DFT results

Q: What does r²SCAN+rVV10 shifted to the HSE06 gap give for C13H10ClN3O3 (P-1, no. 2)?
A: The index of refraction at 589 nm along a principal axis tilted 46° from b is 1.64, the principal refractive index at 589 nm (axis inclined 20° to c) is 2.00 and the refractive index n at 20° from [100] (λ = 589 nm) is 2.03.

Task: estimate the r2SCAN result for Sn3Rh4Sr2Sb (P-4m2, no. 115).
Answer: ħω_p (intraband, unscreened) 3.52 eV, minimum unscreened ħω_p over polarizations 2.19 eV, ħω of the lowest plasmon 12.91 eV, plasmonic quality factor −ε1/ε2 at 633 nm 0.58, solar absorptance αs (opaque) 39 % and fraction of daylight transmitted by a 10-nm-thick film 40 %

Q: What does r²SCAN shifted to the HSE06 gap+SOC give for Ag2AtF·H2O (P2_1, no. 4)?
A: The refractive index at 589 nm normal to the ab plane is 2.08, the real part of the refractive index for E ∥ b at 589 nm is 2.44 and the index of refraction along a at a wavelength of 589 nm is 2.71.

Q: What does r²SCAN+rVV10 give for La2AuScTe5 (Cmc21)?
A: The effective mass of holes in the a direction is 0.13 m_e, the c-axis hole mass mh,c is 0.55 m_e and the effective hole mass parallel to b is 1.0 m_e.

Q: What does r2SCAN give for NbInO4 (Pnc2, no. 30)?
A: The c-axis hole mass mh,c is 1.3 m_e, the effective mass of holes in the a direction is 1.9 m_e and the effective hole mass parallel to b is 11 m_e.

Q: What does r2SCAN give for Zr2S3 (C2/m, no. 12)?
A: The bulk elastic modulus is 84 GPa.

Task: estimate the r2SCAN result for NaPt3O4 (Pm-3n).
Answer: plasma energy ħω_p 4.22 eV, root-mean-square Fermi velocity 7.85 ×10⁵ m/s and product of electrical resistivity ρ and carrier mean free path λ 22.4 ×10⁻¹⁶ Ω m²

Q: What does r²SCAN+rVV10 give for SmCsSiS4 (P2_12_12_1, no. 19)?
A: The volume is 26.9 Å^3/atom.
In the lab, it shows a volume of 27.34 Å³/atom (diffraction).

Q: What does r²SCAN+rVV10 give for C6H6N10O10 (P21/c)?
A: The N 2p electron count per atom (filled states) is 2.6 and the normalized first moment of the occupied N 2p projected density of states about the VBM is -5.59 eV.

Q: What does r2SCAN give for Ga3LaCaOS6 (P2_1, no. 4)?
A: The principal EFG component Vzz at the Ca site is 1.45 ×10²¹ V/m², the ηQ(Ca) is 0.14, the Ca quadrupolar coupling constant CQ (absolute value) is 1.43 MHz, the max. NQR freq. (Ca) is 0.306 MHz, the principal EFG component Vzz at the La site is 8.20 ×10²¹ V/m² and the ηQ(La) is 0.95.

Q: What does r²SCAN+U shifted to the HSE06 gap give for MgV2O10P2 (P1, no. 1)?
A: The refractive index extrapolated to infinite wavelength is 1.92, the high-frequency dielectric constant is 3.69, the n at 589 nm is 1.99, the birefringence Δn at long wavelengths is 0.285, the double refraction for 589 nm light is 0.343 and the photon energy hν at the 1 per micron onset of direct absorption is 2.64 eV.

Task: estimate the r²SCAN+rVV10 result for CuBi2S4 (Pnma, no. 62).
Answer: density of states at the Fermi level with spin-orbit coupling 0.60 per eV per atom

Q: What does r²SCAN+rVV10 give for C14H20N2O3S (P-1, no. 2)?
A: The electron DOS effective mass is 14 m_e, the conduction band effective density of states Nc at 300 K is 1.3e+21 cm⁻³, the energy separation to the next conduction band is 0.00 eV, the mh* is 29 m_e, the density-of-states mass md* for holes is 12 m_e and the effective density of states in the valence band at 300 K is 1.1e+21 cm⁻³.

Task: estimate the r2SCAN result for Pt6MgY (P4/mmm, no. 123).
Answer: bulk elastic modulus 195 GPa

Task: estimate the r²SCAN+SOC result for Na4Pd3O8 (R-3m).
Answer: valence-band spin splitting 0.00 meV, linear spin-splitting coefficient for holes 0.00 eV Å, spin splitting of the conduction band 0.00 meV and conduction-band spin-splitting constant α 0.00 eV Å

Q: What does r²SCAN+U give for Mn(CO3)2 (P21/c)?
A: The C44 is 62.6 GPa, the C55 is 79.4 GPa, the C66 is 31.2 GPa, the C15 is 9.2 GPa, the C25 is -4.8 GPa and the C35 is 4.3 GPa.

Task: estimate the r2SCAN result for TlNa (P6_3/mmc, no. 194).
Answer: bandwidth of hyperbolic dispersion 0.00 eV and interband ε2 averaged over 800–2500 nm 43

Task: estimate the r²SCAN+rVV10 result for Cs2AuBr5 (I4mm).
Answer: mean Cs Bader volume 38.0 Å³, mean Au Bader volume 22.3 Å³ and mean Br Bader volume 36.3 Å³

Task: estimate the r2SCAN result for In2Pt2Y (P-3m1, no. 164).
Answer: Y 4d PDOS at EF (states/eV/Y atom) 0.31, Pt 5d PDOS at EF (states/eV/Pt atom) 0.12, In 5s PDOS at EF (states/eV/In atom) 0.035 and In 5p PDOS at EF (states/eV/In atom) 0.26

Q: What does r²SCAN+rVV10 give for Na2LiAsSe4 (I-4)?
A: The minimum arsenic–selenium bond distance d_min is 2.33 Å, the minimum lithium–selenium bond distance d_min is 2.52 Å and the minimum sodium–selenium bond distance d_min is 2.86 Å.

Task: estimate the r²SCAN+rVV10 result for BaAu4As2 (C2/m).
Answer: computed band-gap energy (incl. SOC) 0.00 eV

Task: estimate the r²SCAN+rVV10 result for Al2Si2O9H4 (Cc, no. 9).
Answer: C11 149 GPa, C12 36.2 GPa, C13 11.9 GPa, C22 161 GPa, C23 19.4 GPa and C33 103 GPa

Task: estimate the r2SCAN result for BiNi2Y5 (I4/mcm, no. 140).
Answer: ρλ product along the least favorable axis 31.6 ×10⁻¹⁶ Ω m²

Task: estimate the HSE06 result for NiCr2V3P6O24 (P1, no. 1).
Answer: computed Eg 1.78 eV

Q: What does r2SCAN give for La6PdAu2 (P21/c)?
A: The La 5d electron count per atom (filled states) is 2.2, the normalized first moment of the occupied La 5d projected density of states about EF is -1.44 eV, the La 4f electron count per atom (filled states) is 0.1, the normalized first moment of the occupied La 4f projected density of states about EF is -1.62 eV, the Pd 4d electron count per atom (filled states) is 9.1 and the normalized first moment of the occupied Pd 4d projected density of states about EF is -3.95 eV.

Task: estimate the r2SCAN result for PtCa2SrBa (P4/mmm, no. 123).
Answer: interband ε2 averaged over 800–2500 nm 26

Task: estimate the r²SCAN+U+rVV10 result for MnRb2Br3Cl (Ama2, no. 40).
Answer: average manganese spin moment with its induced spin polarisation included 5 μB

Task: estimate the HSE06 result for UInCl5 (C2/c, no. 15).
Answer: max abs(m) in U atomic spheres 1.86 μB

Task: estimate the r2SCAN result for BaU2N4 (Fd-3m).
Answer: VBM offset between the two spin channels 1.54 eV and spin splitting between the conduction band edges 0.37 eV

Q: What does r2SCAN give for Al2Ni3Ca (P6/mmm, no. 191)?
A: The bandwidth of hyperbolic dispersion is 0.00 eV and the interband ε2 averaged over 800–2500 nm is 43.

Task: estimate the r2SCAN result for Ga3CuPd4Y2 (P-4m2, no. 115).
Answer: plasma energy ħω_p 4.48 eV, root-mean-square Fermi velocity 5.39 ×10⁵ m/s, product of electrical resistivity ρ and carrier mean free path λ 14.3 ×10⁻¹⁶ Ω m², ħω_p,min 3.70 eV, largest principal plasma frequency 4.82 eV and ρλ along the most favorable axis 11.9 ×10⁻¹⁶ Ω m²

Task: estimate the r2SCAN result for RbMoO2(AsO4) (Fddd).
Answer: volume 16.1 Å^3/atom